First-principles data

Within GGA-PBE, the (001) surface plane of NbW (P21/m, monoclinic) (t_film = 10.6 Å) is found to have a calculated band gap of 0.0 eV. Measurements on bulk AlP (zincblende, F-43m) find a band gap of 2.45 eV (298 K, indirect). The (110) surface plane of cubic AlP (t_film = 5.8 Å) was studied in PBE0@PBE, where its calculated band gap equals 1.7 eV. The (0001) surface plane of delta-Pd2Al3 (P-3m1, trigonal) (t_film = 20.9 Å) was studied in GGA-PBE, where its calculated band gap equals 0.0 eV. Within GW (G0W0@PBE), BiSbSTe2 (Cm, monoclinic) is found to have a calculated band gap of 0.2 eV. Na2NiF6 (Fm-3m, cubic) was studied in HSE, where its calculated band gap equals 4.0 eV. As measured, CdSe (F-43m) has a band gap of 1.67 eV (zincblende). cubic CdSe (F-43m, cubic) was studied in HSE06@PBE, where its calculated band gap equals 1.4 eV. ordered Hf0.5Zr0.5Br2Cl2 (P2, monoclinic) was studied in DFT-LDA, where its calculated band gap equals 2.8 eV. ScGa2AlO6 (R3, rhombohedral) was studied in WC, where its calculated band gap equals 3.6 eV. In experiments on SiC (P63mc), the band gap is 3.2 eV (2H). Within HSE06@PBE, wurtzite SiC is found to have a calculated band gap of 3.2 eV. The (11-20) surface plane of In2AlNSb2 (P3m1, trigonal) (t_film = 8.3 Å) was studied in GGA-PBEsol, where its calculated band gap equals 0.2 eV. Within DFT-LDA, YAlSc2In2N6 (C2) is found to have a calculated band gap of 1.5 eV. In experiments on Mg0.5Zn0.5O (alloy), the band gap is 4.5 eV (film, metastable solid solution). ordered Mg0.5Zn0.5O (Cm, monoclinic) was studied in HSE06@PBE, where its calculated band gap equals 3.7 eV. Experiment gives bulk MgGeO3 (Pbca) an optical gap of 5.68 eV (polycrystal, 295 K, diffuse reflectance). The (0001) surface of ilmenite-type MgGeO3 (R-3) (4.6 Å film) was studied in HSEsol, where its calculated band gap equals 4.8 eV. A 2D form of PbSnO2 (P4mm, tetragonal) (2-layer) was studied in PBE0@PBE, where its calculated band gap equals 2.8 eV. As measured, bulk PbSe0.5Te0.5 (alloy, Fm-3m) has a band gap of 0.3 eV (300 K, optical gap). Within DFT-LDA, the (11-20) surface of Pb2SeTe (R-3m) (4.4 Å film) is found to have a calculated band gap of 1.2 eV. Within WC, ordered Tl3Ta0.5Nb0.5S2Se2 (Cmm2, orthorhombic) is found to have a calculated band gap of 1.9 eV. When bulk Ta (Im-3m) is measured, the band gap is 0 eV (a metal, no gap). The (110) surface of Ta (Im-3m) (9.3 Å film) was studied in LDA (VWN), where its calculated band gap equals 0.0 eV. A 2D form of ordered In0.5Ga0.5Se (P3m1, trigonal) (3-layer) was studied in HSE06@PBE, where its calculated band gap equals 1.4 eV. Within DFT-LDA, the (110) surface plane of IrNi2Cu (Pmmm, orthorhombic) (t_film = 8.5 Å) is found to have a calculated band gap of 0.0 eV. K2PO3F (Pnma, orthorhombic) was studied in r²SCAN, where its calculated band gap equals 5.4 eV. Within PBE0, In6As2PSb3 (P31m, trigonal) is found to have a calculated band gap of 0.7 eV. Within r²SCAN, Si3As3N (P63/m, hexagonal) is found to have a calculated band gap of 0.5 eV. Within GGA-PBEsol, IrPtCu (P3m1, trigonal) is found to have a calculated band gap of 0.0 eV. The (010) surface plane of Nb3V2N5 (Amm2, orthorhombic) (t_film = 21.4 Å) was studied in GGA-PBEsol, where its calculated band gap equals 0.0 eV.